Simulation summary

| compound | symmetry | case | method | remark | result | expt. |
|---|---|---|---|---|---|---|
| KCaI3 (potassium calcium iodide) | P4/mbm | - | PET-OMat-S (machine-learned potential) | - | volume per atom 45 Å3/atom | - |
| Zr3Si2O10 | C2/m | - | DFT (PBEsol) | - | hole effective mass (harmonic mean over directions) 1.480 m0 | - |
| Ge2SSe | P2_1/m | - | DFT (PBE) | - | electron band mass 0.25 m0 | - |
| intermetallic Co3NiCu3Zn | P-6m2 | - | DFT (PBEsol) | - | N(E) within ~0.2 eV of EF 0.807 states/eV per atom; spin polarization ratio near the Fermi energy -52.81 %; maximum atom-resolved spin moment 1.527 μ_B | - |
| InGaAlP3 (indium gallium aluminum phosphide) | Cm | - | DFT (r2SCAN) | doubtful | electron band mass 0.36 m0 | - |
| TiAlAs | Fdd2 | +1.2% biaxial strain in the (001) plane | PET-MAD-S 1.6 (machine-learned potential) | - | E_strained − E_unstrained 3.997 meV atom⁻¹; direction-averaged in-plane stress σip (positive for tension) 3.300 GPa | - |
| HfZrTi2W8 | P3m1 | +1.2% biaxial strain in the (0001) plane | DFT (LDA) | - | N(E) within ~0.4 eV of EF 0.602 states/eV per atom | - |
| SnF2 (tin fluoride) | Fm-3m | fixed PbF2 cell | DFT (LDA) | - | lowest zone-center optical phonon frequency (negative if imaginary) -57.21 cm-1; mean electronic dielectric constant ε∞ 3.854; orientationally averaged refractive index in the long-wavelength limit 1.963; optical birefringence (extraordinary minus ordinary) 0.000 | - |
| NiS (nickel sulfide) | Fm-3m | - | PET-OMat-S (machine-learned potential) | - | volume per atom 13 Å3/atom | NiS (R3m): volume 14.02 Å³/atom (diffraction) |
| In7AlAs8 (indium aluminum arsenide) | Pmm2 | - | DFT (PBE) | - | volume per atom 29 Å3/atom | - |
| ZrTi3Si2Ge2 | Pm | at 4 GPa | DFT (r2SCAN) | - | N(E) within ~0.2 eV of EF 0.376 states/eV per atom | - |
| TiNbGe2Si2 | C2 | ε_biax = -1.6% in the (100) plane | revPBE | - | N(E) within ~0.2 eV of EF 0.281 states/eV per atom | - |
| Hf2ZrTi3N6 | Cm | - | MACE-MPA-0 (machine-learned potential) | - | volume per atom 11 Å3/atom | - |
| SnGe2Se3 | I4/mmm | - | SevenNet-0 (machine-learned potential) | - | lowest zone-center optical phonon frequency (negative if imaginary) -105.8 cm-1 | - |
| Ge5Si3 | P3m1 | -2.4% uniaxial strain along [0001] | PET-OMat-S (machine-learned potential) | - | volume per atom 22 Å3/atom | - |
| BaNi2PAs | I4mm | ε_biax = +1% in the (001) plane | PET-MAD-S 1.6 (machine-learned potential) | - | volume per atom 19 Å3/atom | - |